{"formula": "Ni3In", "sg": "Pm-3m", "xc": "BEEF-vdW", "electronic density of states near the Fermi level (within about 0.4 eV) [states/eV per atom]": 1.149, "spin polarization near E_F [%]": -32.58, "maximum atom-resolved spin moment [μB]": 0.256}
{"formula": "InPO4", "sg": "C2221", "xc": "SevenNet-0+D3(BJ) (machine-learned potential)", "Debye temperature from elastic constants [K]": 211.4}
{"formula": "AlInGaBAs4", "sg": "Pm", "case": "under 1.5 GPa", "xc": "HSE06", "theoretical E_g^dir [eV]": 1.067}
{"formula": "Pb2Cd2S3Te", "sg": "Pm", "case": "[010] axis strained uniaxially by +4.5%", "xc": "optB88-vdW", "E_strain [meV atom⁻¹]": 5.545, "uniaxial stress (+ tensile, − compressive) [GPa]": 1.288}
{"formula": "Nb3TiC2N2", "sg": "Pmm2", "case": "in the Nb3VC2N2 lattice", "xc": "PBEsol", "room-temperature resistivity [uOhm cm]": 27.8}
{"formula": "TiP2O6F2", "sg": "P-3m1", "case": "under biaxial strain of -1.5% in the (0001) plane", "xc": "r²SCAN+D3(BJ)", "E_strain [meV atom⁻¹]": 4.733, "⟨σ_∥⟩ (tension positive) [GPa]": -4.026}
{"formula": "Mg3BN3", "sg": "P4/mmm", "case": "-1% uniaxial strain along [001]", "xc": "PBEsol", "frequency of the lowest Γ-point optical mode (negative values denote imaginary frequencies) [1/cm]": 151.2}
{"formula": "B3N2P", "sg": "I-4m2", "case": "at 6 GPa", "xc": "PBEsol", "frequency of the lowest Γ-point optical mode (negative values denote imaginary frequencies) [1/cm]": 349.4}
{"formula": "TiVW2", "sg": "P4/mmm", "xc": "r²SCAN", "atomic volume [Å3/atom]": 15.2}
{"formula": "CsK2LiCl4", "sg": "Cmmm", "xc": "HISS+SOC", "Debye temperature from elastic constants [K]": 179.0}
{"formula": "Sn6STe5", "sg": "P-3m1", "case": "in the Pb6STe5 lattice", "xc": "PBEsol", "frequency of the lowest Γ-point optical mode (negative values denote imaginary frequencies) [1/cm]": -64.36}
{"formula": "LiIr", "sg": "P-6m2", "xc": "r²SCAN", "atomic volume [Å3/atom]": 13.3, "experiment": "volume 13.36 Å³/atom (diffraction)"}